Computed values

1. ScAl3C3 (P63/mmc, no. 194), +2.25% (0001) biaxial strain: DFT-LDA computed band gap Eg 0.0 eV
2. TiPtS2Se2, atomically thin sheet: HSE06 hybrid DFT computed band gap Eg 0.8 eV
3. KBiO2 (R-3m, no. 166), under 15 GPa: HSE06@PBE computed band gap Eg 2.0 eV
4. SiO2 (P6222), at 4 GPa: r2SCAN meta-GGA computed band gap Eg 6.4 eV [observed: SiO2 (amorphous, fused silica) at ambient pressure: band gap = 9.0 eV (298 K)]
5. BaCaSn2O6 (P4/mmm): DFT (PBE) computed band gap Eg 0.9 eV
6. scheelite-type HfGeO4, (001) in-plane biaxial strain of +3%, no out-of-plane cell relaxation: DFT (PBEsol) computed band gap Eg 3.7 eV
7. LaSbTi2O6 (R3, no. 146): DFT (PBE) computed band gap Eg 0.0 eV
8. rutile GeO2 (P42/mnm, no. 136): GW (G0W0 from LDA) computed band gap Eg 3.7 eV [observed: band gap = 4.6 eV (rutile, single crystal, spectroscopic ellipsometry)]